ScPdIn2, (001) film, about 11 Å thick (on the ordered crystal's own axes)
functional: r2SCAN meta-GGA
DOS near E_F (about ±0.2 eV): 0.564 states/eV per atom

Sc₃Ir₂Ni (P4/mmm)
functional: vdW-DF-cx
DOS near E_F (about ±0.2 eV): 0.434 states/eV per atom

D022 tantalum trialuminide, point defect Sb_Al (site 1 of 2), 1-in-27 replacement
functional: r2SCAN meta-GGA
a-axis length: 3.855 Å
unit-cell edge length c: 8.543 Å
⟨d⟩ from the doped site to its 12 NNs: 2.875 Å
ΔV_atom/V_atom: 1.482 %

Cd₂P₃I(010) slab (C2/c), t_film = 13.9 Å
functional: HSEsol
calculated band-gap energy: 0.86 eV
measured: bulk Cd2P3I (C2/c): band gap 1.74 eV (powder)

Mn3Ge (Pm-3n)
functional: DFT (PBEsol)
bulk modulus B: 242 GPa
measured: Mn3Ge (hexagonal kagome, antiferromagnetic, P63/mmc): bulk modulus 65.9 GPa (single crystal, 300 K, resonant ultrasound spectroscopy)

CaMg2PBi (P3m1), neutral Mg-on-Ca antisite, 45-atom cell
functional: HSE06 hybrid DFT
calculated largest E_g near the Fermi energy: 0.921 eV
calculated gap between the highest occupied and lowest unoccupied levels: 0.921 eV

In₂VO₅(010) slab (Cmcm), t_film = 10.7 Å
functional: r2SCAN meta-GGA
E_surf: 1.02 J m-2

TaMo (P4/nmm), point defect Oᵢ×, 32-atom simulation cell
functional: mBEEF
DOS near E_F (about ±0.4 eV): 0.631 states/eV per atom